Calculated properties

When GeO₈Pb₂Si (Cmm2, no. 35) (+1.5% biaxial strain parallel to (010)) is calculated with PET-MAD-S 1.6 (machine-learned potential), the mean atomic volume is 11.4 Å3/atom.
We ran vdW-DF-C09 on CSi₃ (P3m1, no. 156) and found that its mean atomic volume is 14.8 Å3/atom.
We ran DFT-PBE on C₆Hf₂NbTi₃ (C2/m, no. 12) and found that its mean atomic volume is 11.2 Å3/atom.
When AlGaO₃ (Pm3̄m, no. 221) is calculated with MACE-MPA-0 (machine-learned potential), the mean atomic volume is 10.2 Å3/atom.
As measured, PbSe (Fm-3m) has a volume of 28.45 Å³/atom (120 K, diffraction). We ran SevenNet-0 (machine-learned potential) on rock-salt PbSe and found that its mean atomic volume is 30.1 Å3/atom.
When O2Si (P41212) at ambient pressure is measured, the volume is 14.35 Å³/atom (diffraction). We ran PET-MAD-S 1.6 (machine-learned potential) on alpha-cristobalite O₂Si (at p = 5 GPa) and found that its mean atomic volume is 11.7 Å3/atom.
When Ca2PbSnF8 (P4mm) is calculated with PBE+D3(BJ), the mean atomic volume is 15.4 Å3/atom.
When Hf₃Se₈Ti (C2/m, no. 12) is calculated with DFT (LDA), the mean atomic volume is 22.6 Å3/atom.
We ran DFT-PBEsol on Mn₃Pt₂Re₃ (Amm2, no. 38) and found that its mean atomic volume is 13.2 Å3/atom.
As measured, unstrained CoCr2O4 (Fd-3m) has a volume of 10.34 Å³/atom (diffraction). When CoCr₂O₄ (F4̄3m, no. 216) (-1.5% biaxial strain parallel to (111)) is calculated with DFT-PBE, the mean atomic volume is 10.3 Å3/atom.
Measurements on Mo3Si (Pm-3n) find a volume of 14.64 Å³/atom (diffraction). When Cr3Si-type Mo₃Si is calculated with SevenNet-l3i5 (machine-learned potential), the mean atomic volume is 14.9 Å3/atom.
We ran DFT-PBEsol on L12 NbRu₃ (Pm3̄m, no. 221) and found that its mean atomic volume is 14.3 Å3/atom.